Calculated properties

GGA-PBEsol run on chalcopyrite zinc germanium arsenide (remark: without LO-TO splitting) finished: highest zone-center phonon = 268 cm⁻¹; vs expt.: highest zone-centre phonon 276 cm⁻¹ (room-temperature micro-Raman)
PET-OMAD-S (machine-learned potential) run on FeNi3Al4 (space group P4/mmm), biaxially strained by -2.4% in the (100) plane (remark: without LO-TO splitting) finished: highest zone-center phonon = 419 cm⁻¹
GGA-PBEsol run on YMoN3 (space group Pmc21) (remark: without LO-TO splitting) finished: highest zone-center phonon = 904 cm⁻¹
LDA run on AgIn2PSe2 (space group I-4m2) (remark: without LO-TO splitting) finished: highest zone-center phonon = 318 cm⁻¹
r²SCAN run on Fr2NaGaCl5F (space group I4mm), +5.4% shear, axes [110] and [001] (remark: without LO-TO splitting) finished: highest zone-center phonon = 452 cm⁻¹
GGA-PBEsol run on AgIn3Sb2Te2 (space group P-4m2), biaxially strained by +2% in the (001) plane (remark: without LO-TO splitting) finished: highest zone-center phonon = 172 cm⁻¹
HSE run on Ca4ZnO5 (space group I4), +3.6% shear strain between [001] and [110] (remark: without LO-TO splitting) finished: highest zone-center phonon = 455 cm⁻¹
GGA-PBEsol run on ordered RhCd0.5Hg1.5 (space group Cmmm) (remark: without LO-TO splitting) finished: highest zone-center phonon = 168 cm⁻¹
r²SCAN run on SrYScTe4 (space group P2/m), +2.4% biaxial strain in the (001) plane, other dimensions held (remark: without LO-TO splitting) finished: highest zone-center phonon = 212 cm⁻¹
MACE-MPA-0 (machine-learned potential) run on Pb7Se4Te3 (space group R3m) (remark: without LO-TO splitting) finished: highest zone-center phonon = 168 cm⁻¹
PET-MAD-S 1.6 (machine-learned potential) run on gallium niobate (space group C2/m), biaxially strained by +1.5% in the (010) plane (remark: without LO-TO splitting) finished: highest zone-center phonon = 867 cm⁻¹
MACE-MPA-0 (machine-learned potential) run on Ba2SnGe (space group Amm2), +1.5% biaxial strain in the (001) plane (remark: without LO-TO splitting) finished: highest zone-center phonon = 139 cm⁻¹
PET-OMat-S (machine-learned potential) run on Ba2CaTe3 (space group P-3m1) (remark: without LO-TO splitting) finished: highest zone-center phonon = 176 cm⁻¹
GGA-PBEsol run on RbSrBi (space group P4/nmm) (remark: without LO-TO splitting) finished: highest zone-center phonon = 129 cm⁻¹
HISS run on TiNbSi (space group P4/nmm) (remark: without LO-TO splitting) finished: highest zone-center phonon = 408 cm⁻¹
HSE run on Mg3Pt2Cu (space group Cmmm) (remark: without LO-TO splitting) finished: highest zone-center phonon = 315 cm⁻¹